First-principles data

[MS2] CsCl (cesium chloride) (space group No. 221), -4.5% biaxial strain in the (110) plane, other dimensions held: computed Eg^dir = 5.686 eV; vs measured: unstrained CsCl (Pm-3m): band gap 8.3 eV
[r2SCAN+rVV10] wurtzite HgTe (space group P63mc), started as Cmc21: enthalpy of formation = -0.15 eV/atom; vs measured: HgTe (F-43m): formation enthalpy -7.6 kcal/mol (298 K)
[DFT-LDA] Pd8PtFe2Mn (space group No. 25), on the lattice of MnFe2PtNi8: near-Fermi-level density of states (DOS, window half-width ≈ 0.4 eV) = 1.044 states/eV per atom, spin polarisation in the vicinity of the Fermi level = -12.71 %, highest spin moment of any atom = 3.066 Bohr magnetons
[DFT (PBEsol)] SiSn (space group P3m1): near-Fermi-level density of states (DOS, window half-width ≈ 0.2 eV) = 0.168 states/eV per atom